DFT results

Crystal, Space group, Functional, Heat of formation [eV/atom], experiment
ZnIn2I4, P21, r2SCAN+rVV10, -0.6, -
γ-TiAl, -, r²SCAN, -0.4, formation enthalpy = -72.7 kJ/mol
RaZnSbP, P4/nmm, r2SCAN+rVV10, -0.8, -
NaRhS2, R-3m, r²SCAN, -0.9, -
RaCd2As2, P-3m1, r2SCAN+rVV10, -0.7, -
SrRhAl4Si2, P4/mmm, r²SCAN, -0.6, -
cubic BaNbO3, -, r2SCAN+rVV10, -3.2, -
BiMgO(BO3), Pnma, r2SCAN+rVV10, -2.3, -
Hg4ZrCl6, P-31m, r2SCAN+rVV10, -1.1, -
Cd3Te3O8Cl2, P2_12_12, r2SCAN+D4, -1.3, -
NaCu4S4, P-3m1, r2SCAN+rVV10, -0.5, -
Zn2Te, Fm-3m, r2SCAN+rVV10, 0.3, -
Sr2LaN2, P-3m1, optB86b-vdW, -1.0, -
Mg2Ir5BeB2, P4/mbm, r²SCAN, -0.6, -
Ca(OH)F, P2_1/m, PBE0, -2.7, -
KBi3O4I2, Amm2, r²SCAN, -1.3, -
trigonal Y2O2S, -, rev-vdW-DF2, -3.4, -
KSnCl3, R-3, r2SCAN+rVV10, -1.6, -
LuIrSi, Pnma, r²SCAN, -1.2, -
CaI3(SCN), Pmn2_1, r²SCAN, -0.6, -
SrAg4Cd2, I4/mmm, r²SCAN, -0.2, -
TlWO2F3, P2_1, r²SCAN, -2.5, -
hexagonal La2O2S, -, r²SCAN, -3.5, "formation enthalpy = -1724 kJ/mol, or -3.573 eV/atom (powder, average of compiled experimental values)"
CsRbBr5Cl, R3m, r2SCAN+rVV10, -1.1, -